Simulation summary

| Compound | Symmetry | System | Theory | Result | experimental value |
|---|---|---|---|---|---|
| Hf2Ta2NbC5 | No. 166 | biaxial ε∥ = -1%, (0001) plane | rSCAN | density of states within about 0.2 eV of the Fermi level 0.247 states/eV per atom | - |
| Cd3Zn2S3Se2 | No. 8 | +1.5% uniaxial strain parallel to [001] | PET-MAD-S 1.6 (machine-learned potential) | volume 24.2 Å³ per atom | - |
| HfNb5CN5 | P3m1 | at 12 GPa | MACE-MPA-0 (machine-learned potential) | volume 10.8 Å³ per atom | - |
| tungsten sulfoselenide | - | two-dimensional crystal | GGA-PBEsol | theoretical band gap 1.65 eV | - |
| α-Fe2O3 | R-3c | spins alternating (10-10) planes | r²SCAN | largest spin moment on one atom 3.969 μB; energy relative to the ferromagnetic start -290.8 meV per Fe atom | Fe2O3 (α, corundum, R-3c): ordered moment = 5 μB (for Fe, approximate, neutron diffraction) |
| In2NAs | P3m1 | +0.5% biaxial strain in the (0001) plane | GGA-PBEsol | volume 21.4 Å³ per atom | - |
| InGa2P3 | C2221 | - | GGA-PBEsol | volume 21.7 Å³ per atom | - |
| MgCu3O4 | No. 215 | - | GGA-PBE | density 4.885 g/cm³; mean distance to the nearest neighbour 1.973 Å; lattice constant a 4.560 Å; mean distance from the Cu site to its 4 nearest neighbours 1.971 Å | - |
| Zn4TeSeS2 | No. 8 | - | GGA-PBEsol | hole mass (harmonic mean over directions) 0.302 m_e | - |
| TaSbV2O10 | No. 75 | biaxial ε∥ = -0.8%, (001) plane | PET-OMat-S+D3(BJ) (machine-learned potential) | volume 12.8 Å³ per atom | - |
| manganese phosphorus trisulfide | - | two-dimensional crystal | LDA (VWN) | largest spin moment on one atom 1.819 μB | - |
| ordered Sn0.75Si0.25O2 | No. 65 | - | GGA-PBEsol | lowest optical phonon at the zone centre (negative if imaginary) 118.3 cm⁻¹ | - |
| Ba2LaAg5S6 | No. 12 | biaxial ε∥ = -2.4%, (001) plane | GGA-PBEsol | hole mass (harmonic mean over directions) 0.736 m_e; energy relative to the unstrained cell 9.228 meV/atom; mean in-plane stress, positive in tension -2.727 GPa | - |
| ScCuF4 | R-3m | - | GGA-PBE | volume 12.3 Å³ per atom | - |
| MgZn3S4 | P3m1 | - | HSE06@PBE | theoretical band gap 3.56 eV | Zn0.75Mg0.25S (alloy, P63mc): band gap = 3.95 eV (film, 300 K, optical transmission) |
| Rb2SeCl3I3 | No. 160 | external pressure of 2 GPa | SevenNet-0 (machine-learned potential) | volume 32.5 Å³ per atom | - |